DFT results

DFT (PBEsol) run on TiNi15Al4 (P4/mmm) finished: volume per atom = 10.9 Å^3/atom
PET-OMat-S (machine-learned potential) run on rutile germanium(IV) oxide finished: volume per atom = 9.8 Å^3/atom; vs measured: volume 9.26 Å³/atom (diffraction)
MACE-MPA-0 (machine-learned potential) run on HfZr2Nb2O10 (R-3m) finished: volume per atom = 11.0 Å^3/atom
PBE+D3(BJ) run on Al2SeS (P63mc) finished: ρ = 2.985 g/cm3, avg. NN distance r_NN = 2.382 Å, cell length a = 3.636 Å, length of lattice vector c = 16.03 Å, average distance from the Al site to its 4 nearest neighbors = 2.428 Å
DFT-LDA run on TiSiO₄ (titanium orthosilicate) (P3̄m1) finished: m_e* = 1.22 m₀
DFT (PBE) run on Cu₂NI (P4̄m2) finished: volume per atom = 20.1 Å^3/atom
DFT-LDA run on In3AlO6 (R3), +0.8% biaxial strain in the (0001) plane finished: volume per atom = 11.4 Å^3/atom
rev-vdW-DF2 run on CoCu (C2/m) finished: near-Fermi-level density of states (DOS, window half-width ≈ 0.2 eV) = 0.855 states/eV per atom, average electron speed at the Fermi level = 2.962 10⁵ m/s, DOS spin polarization near E_F = -61.15 %, max. atomic spin moment m_s = 1.506 μ_B
PBEsol+D3 run on cubic LaAlO3 (Pm-3m), at 12 GPa finished: calculated band-gap energy = 3.53 eV; vs measured: LaAlO3 (perovskite, R-3c) at ambient pressure: band gap 5.6 eV
DFT (r2SCAN) run on MnFeCo₂Ni₄ (Pmm2), shear strain of +4.5% between the [010] and [001] directions finished: calculated band-gap energy = 0.00 eV
PBE+D3(BJ) run on ordered AlTe₀.₅Se₀.₂₅S₀.₂₅ (Pm) finished: formation energy from the elements = -0.51 eV atom⁻¹
DFT (PBEsol) run on ZnBi₂SnO₆ (R3) finished: calculated direct band gap = 3.228 eV